Pd3Cu3Au2 (Cmmm) (+2% biaxial strain in the (001) plane) was studied in SevenNet-l3i5 (machine-learned potential), where its average volume per atom equals 15 Å³/atom. hexagonal Ca6 Si5 Sn1 Sr6 (P6̄, #174) ((0001) plane strained biaxially by +1.5%, remaining dimensions unchanged) was studied in PBE0, where its computed VBM–CBM gap equals 1.0 eV. Within r²SCAN+rVV10, monoclinic C4 Mn1 N1 S5 (C2/c, #15) (at 2 GPa) (remark: doubtful) is found to have a conduction-band effective mass of 1.76 m₀. Within PBEsol+D3(BJ), AgZn2GaS4 (Ama2) (remark: doubtful: it includes the strain energy of another functional's geometry) is found to have a formation energy from the elements of -0.7 eV per atom. Within PBEsol0, monoclinic Cd1 Hg1 Te8 Zn6 (Cm, #8) is found to have a computed Eg (direct) of 2.000 eV. Within HSE06+BSE, cubic Ar (Fm3̄m, #225) (at 4.5 GPa) is found to have a binding energy of the first direct exciton of 1.508 eV, an optical gap (lowest bright exciton) of 9.405 eV and a n(589 nm) with excitonic effects of 1.564. As measured, Ar (solid, Fm-3m) at ambient pressure has an exciton binding energy of 2.1 eV (Frenkel exciton, gap minus lowest exciton energy) and a refractive index of 1.291 (at 589 nm, 20 K). Within PBEsol+SOC, tetragonal Er1 Ir1 Si3 (I4mm, #107) is found to have a DOS near EF (about ±0.2 eV) of 1.351 states/eV per atom, a maximum atom-resolved spin moment of 2.351 Bohr magnetons and a largest single-atom μ_orb (magnitude) of 3.573 Bohr magnetons. Within hybrid DFT (HSE06), monoclinic Cl1 Rh1 Te1 (C2/m, #12) is found to have a computed VBM–CBM gap of 1.7 eV. Experimentally, it has a band gap of 0.7 eV (295 K, transmission EELS excitation onset).